Simulation summary

Compound; Space group; System; Functional; Remark; Volume [Å³/atom]; experiment
H2CdO2; Cm; +1% biaxial strain in the (001) plane; DFT-r2SCAN; -; 10.1; unstrained H2CdO2 (Cm): volume 9.85 Å³/atom (diffraction)
VGe; P2₁3, #198; -; PET-MAD-S 1.6 (machine-learned potential); -; 14.2; -
Ti2Ru; P-3m1; -; DFT-HSE06; -; 15.1; -
PtPbF₆; R-3, #148; -; DFT (LDA); -; 14.4; -
Ta₂NbN₃; P-62c, #190; -; DFT-PBEsol; -; 11.2; -
CaCo₂Ge₂; I4/mmm, #139; -; PBEsol+U; -; 15.7; -
VCr₃SeS₅; P1, #1; -; DFT-r2SCAN; not the ground state; 18.1; -
HfNCl; Pmmn; -; DFT (LDA); -; 18.3; -
Cd₄SnGeO₈; C2/m, #12; -; r2SCAN+D3(BJ); -; 13.2; -
TiTaRe2Mo4; R-3m; -; DFT-PBEsol; -; 15.3; -
CsRb₂BiF₆; R3, #146; +0.5% biaxial strain in the (0001) plane; DFT-HSE06; -; 24.3; -
K2Al2Se3S; P1; -; PET-MAD-S 1.6 (machine-learned potential); -; 33.3; -
W8Hg; I4/mmm; -; DFT-r2SCAN; -; 16.4; -
Mg2C3; Pnnm; -; DFT-r2SCAN; -; 12.5; -
YbPdLi₄; F-43m, #216; -; r2SCAN+SOC; -; 17.8; -
In₅Ga₃Sb₈; R3m, #160; -; DFT-HSE06; -; 32.8; -
Ba2Zn4Al2SiGe; Amm2; -0.75% uniaxial strain along [001]; r2SCAN+SOC; -; 21.7; -
hexagonal La2O3; P-3m1; +1.5% uniaxial strain along [1-100]; DFT-HSE06; -; 16.4; unstrained La2O3 (Ia-3): volume 18.62 Å³/atom (diffraction)
GaAlTe₃; R32, #155; -; DFT-PBEsol; -; 26.9; -
Ca₂ZnSnN; P4/mmm, #123; -; TM; -; 20.2; -
LaAg₃Al₂; P6/mmm, #191; -; r2SCAN+SOC; -; 20.2; volume 20.21 Å³/atom (diffraction)
La₃In₂; Immm, #71; -3.6% biaxial strain in the (010) plane; r2SCAN+SOC; -; 30.7; -
BaCa2SiO5; P-42m; -; r2SCAN+D4; -; 15.1; -
Ta2V3Co; R-3m; -; BEEF-vdW; -; 14.5; -
ScPtAu; I4mm, #107; -; TM; -; 17.4; -
BeAg₂I₄; I-42m, #121; -; vdW-DF3-opt2; -; 33.5; -
Sr₂Bi₂O₇; Imma, #74; +0.5% biaxial strain in the (010) plane; MACE-MPA-0 (machine-learned potential); -; 15.9; -
SrAl₂O₄ (strontium aluminate); Pnma, #62; -; DFT-PBEsol; -; 10.1; SrAl2O4 (P21): volume 13.71 Å³/atom (diffraction)
Hf4AlPC2; P-6m2; -; TM; -; 15.6; -
InN; F-43m; -2.4% biaxial strain in the (001) plane; vdW-DF3-opt1; -; 15.3; unstrained InN (P63mc): volume 15.39 Å³/atom (diffraction)
Cd3HgSe3Te; Cm; -; DFT-PBEsol; -; 29.7; -
Nb₃CN₂; Amm2, #38; -; HISS; -; 11.4; -